DFT-LDA predicts that Mo2S3Se [P3m1] has a hole effective mass (harmonic mean over directions) of 0.785 m_e. MACE-MPA-0 (machine-learned potential) gives CoNiSSe [P3m1] (3/3 superlattice) a volume per atom of 14 A^3/atom. EAM (force field) predicts that Fe2Pt4CuNi [P4/mmm] (1/1 superlattice) (remark: not the ground state) has a Voigt–Reuss–Hill shear modulus of 54.98 GPa, a modulus of elasticity (Hill average) of 151.6 GPa, a C11 of 303.8 GPa, a C12 of 144.5 GPa, a C13 of 189.7 GPa and a C33 of 222.1 GPa. DFT (PBE) predicts that AuSb4 [Ccce] has a volume per atom of 28 A^3/atom. PET-OMat-S (machine-learned potential) gives CrFeCN [P3m1] (4/4 superlattice) a volume per atom of 10 A^3/atom. DFT (PBEsol) predicts that Ag2CuSn [Pm] has a ΔEf of 0.0 eV/atom. DFT (PBEsol) predicts that anatase TiO2 [I41/amd] has a lattice parameter a of 3.773 Å, a lattice constant c of 9.564 Å, a density ρ of 3.896 g/cc, a mean NN distance of 1.930 Å and an average nearest-neighbor distance around Ti (CN = 6) of 1.948 Å. As measured, it has a = 3.782, c = 9.502 Å (anatase, single crystal, diffraction) and a density of 3.84 g/cm³ (anatase, theoretical density). DFT (r2SCAN) gives an atomically thin sheet of HfSeTe (bilayer, one layer rotated by 180°, Te directly above Te) (remark: doubtful) a WF of 4.8 eV. DFT (PBE) predicts that CoNiCu2 [P2/c] (2/2 superlattice) has a density ρ of 8.888 g/cc, a mean NN distance of 2.469 Å, a lattice parameter a of 8.318 Å, a length of lattice vector b of 5.038 Å, a lattice constant c of 4.364 Å and a conventional unit cell angle β of 90.06 degrees. revPBE gives W3Re [P2/m] (remark: doubtful: it includes the strain energy of another functional's geometry) a ΔEf of 0.1 eV/atom. TPSS predicts that Pb2CGe [P6_3mc] has a mean density of states in a window of roughly ±0.4 eV centred on EF of 0.374 states/eV per atom. EAM (force field) gives TaWMo4 [Cmmm] (1/1 superlattice) a volume per atom of 16 A^3/atom.